With B3LYP, we obtain for beta-beryllium diiodide (remark: it relaxed far from the starting structure) a theoretical lowest direct bandgap of 5.64 eV. With B3LYP, we obtain for ferrous oxide (No. 225) (on the r2SCAN+U structure) a theoretical lowest direct bandgap of 2.98 eV. With G0W0 from PBE, we obtain for Rb4Ge(P2S6)2 (No. 15) (on the r2SCAN+rVV10 structure) a theoretical lowest direct bandgap of 3.82 eV. Calculations on K4Nb2S11 (No. 29) with B3LYP yield a theoretical lowest direct bandgap of 2.74 eV. Calculations on molybdenum(V) fluoride (No. 12) with vdW-DF2 yield a theoretical lowest direct bandgap of 0.44 eV. With an optimally tuned hybrid, we obtain for delta-Er2S3 (P21/m) (on the r2SCAN structure) (remark: 4f levels left out) a theoretical lowest direct bandgap of 2.85 eV. Experiment gives it a band gap of 2.58 eV (monoclinic, single crystal). With HSE06+D3, we obtain for α-gallium trifluoride a theoretical lowest direct bandgap of 7.76 eV. Experimentally, it has a band gap of 9.6 eV (rhombohedral). Calculations on Tm2S3 (Ia-3) (on the r2SCAN structure) with PBE0 (remark: 4f levels left out) yield a theoretical lowest direct bandgap of 3.89 eV. Calculations on Mn2ZnAs2 (No. 164) (on the r2SCAN structure) with B3LYP yield a theoretical lowest direct bandgap of 1.57 eV. Calculations on cubic boron antimonide (on the r2SCAN structure) with HSE06 hybrid DFT yield a theoretical lowest direct bandgap of 3.47 eV. With B3LYP, we obtain for Ag2MoI4O14 (No. 15) (on the r2SCAN structure) a theoretical lowest direct bandgap of 3.65 eV. With DFT (PBE), we obtain for Na2ZnGe2Se6 (No. 140) a theoretical lowest direct bandgap of 1.47 eV. Calculations on RbAg2SbS4 (No. 154) with revPBE+D3 yield a theoretical lowest direct bandgap of 0.92 eV. With optB88-vdW, we obtain for tetragonal sodium tetrathiophosphate (No. 114) a theoretical lowest direct bandgap of 2.12 eV. Measurements on it find a band gap of 4.05 eV (powder, UV-vis diffuse reflectance). With r2SCAN meta-GGA, we obtain for WCl4 (C2/m) a theoretical lowest direct bandgap of 0.55 eV. Calculations on copper sulphate (No. 62) with revPBE (remark: it relaxed far from the starting structure) yield a theoretical lowest direct bandgap of 0.69 eV.